Simulation summary

crystal  symmetry  case  measured  theory  remark  result
V₆AgAu  Pm3̄  -  -  DFT-LDA  -  near-Fermi-level density of states (DOS, window half-width ≈ 0.2 eV) 1.790 states/eV per atom
ZnIrBr₆  R3̄  -  -  DFT (PBEsol)  -  volume per atom 24 Å3/atom
Y₂SiCrO₈  I4̄  -  -  mBJ  -  onset energy of strong light absorption (abs. coeff. 10/μm) 2.246 eV; spectral reflectance at 589 nm 19.49 %; RI at 589 nm 2.520; extinction coefficient κ (λ = 589 nm) 0.359; RI at 193 nm 2.188; extinction coefficient κ (λ = 193 nm) 0.740
Cu3Au-type Ni₃Sn  -  [001] axis strained uniaxially by +2.4%  -  LAK  doubtful: the average over energy may be far from the value at the Fermi level itself, and can even change the other way  near-Fermi-level density of states (DOS, window half-width ≈ 0.2 eV) 0.675 states/eV per atom
Pb₂SeTe  Cm  -  PbSe0.5Te0.5 (alloy, Fm-3m): band gap = 0.3 eV (300 K, optical gap)  HSE06 hybrid DFT  -  computed direct band gap 1.271 eV; harmonic mean of the directional hole effective masses 0.187 m_e; median energy of optical transitions 2.930 eV
CS₂  P4₂/mnm  at p = 1.5 GPa  -  MS-PBEl  doubtful: it includes the strain energy of another functional's geometry  H − H(Pnma) 11.85 meV atom⁻¹
Hf2Pd3Si4  P-3m1  -  -  PET-OMat-S (machine-learned potential)  -  volume per atom 18 Å3/atom
InSiTe₃  -  isolated sheet, isotropic in-plane strain of +3%  -  HSE06 hybrid DFT  -  average nearest-neighbor distance 2.588 Å; height difference Δz between the highest and lowest atoms 3.684 Å; min. Te–1NN distance 2.530 Å; first-shell Te bond distance (max.) 2.530 Å
Sc4O  Cmce  +1.2% shear strain between [001] and [010]  -  r2SCAN meta-GGA  -  average nearest-neighbor distance 2.239 Å; min. Sc–1NN distance 2.232 Å; first-shell Sc bond distance (max.) 2.251 Å
Ta2Si3  C2/m  -  -  DFT (PBEsol)  -  near-Fermi-level density of states (DOS, window half-width ≈ 0.2 eV) 0.233 states/eV per atom
Ga₄AlBN₆  R3  -  -  HLE17  -  harmonic mean of the directional hole effective masses 0.780 m_e
Zr₃TaSi₂  P3̄m1  -  -  PET-OMat-S (machine-learned potential)  -  volume per atom 18 Å3/atom
SiP₂O₆F₂  P3̄  (0001) biaxial strain, ε = +1.5%  -  r2SCAN+D3(BJ)  -  volume per atom 11 Å3/atom
Hf₃InN  Pm3̄m  -  -  PET-OMAD-S (machine-learned potential)  without LO-TO splitting  highest phonon wavenumber at q = 0 (without LO–TO splitting) 546 1/cm
Ag₃CuAl₄  Pmmm  -  -  AM05  -  volume per atom 15 Å3/atom
MnPd₄Ag  P1̄  -  -  MACE-MPA-0 (machine-learned potential)  -  Voigt–Reuss–Hill shear modulus 45.92 GPa; E_VRH 123.7 GPa; frequency of the highest optical mode at Γ in the computed cell 198.1 1/cm; polycrystalline Poisson's ratio ν (Hill average) 0.347; vL (polycrystal) 4.357 km/s; transverse sound velocity vt of the polycrystalline aggregate 2.109 km/s
ZrAuSb  Pnma  -  -  r2SCAN meta-GGA  -  near-Fermi-level density of states (DOS, window half-width ≈ 0.4 eV) 0.410 states/eV per atom; Voigt–Reuss–Hill shear modulus 32.87 GPa; E_VRH 89.37 GPa; polycrystalline Poisson's ratio ν (Hill average) 0.359; vL (polycrystal) 3.771 km/s; transverse sound velocity vt of the polycrystalline aggregate 1.766 km/s
Ru₄NiAl₅  C2/m  -  -  DFT (PBEsol)  -  mean Al-site bond distance (CN = 14) 2.729 Å
HgZnS₂  P6₃mc  -  -  DFT-LDA  without LO-TO splitting  highest phonon wavenumber at q = 0 (without LO–TO splitting) 344 1/cm
MnFe3Co3Ni  P4mm  -  -  PBEsol+DMFT  -  largest persistent d-electron local moment in the paramagnet 3.377 Bohr magnetons; maximum instantaneous local moment of a d shell 3.571 Bohr magnetons
C₆H₆N₄O₂  P1̄  at p = 2 GPa  -  DD-r2SCANH  -  computed band gap Eg 5.5 eV
BaCu₂O₃  Cmmm  -  -  DFT-LDA  doubtful: it includes the strain energy of another functional's geometry  formation energy -1.6 eV/atom
Sc₅SiTe₄  I4/m  -  -  DFT (PBEsol)  -  volume per atom 24 Å3/atom
Ta₂Al₃  Cmcm  at p = 5 GPa  -  r2SCAN meta-GGA  -  computed band gap Eg 0.0 eV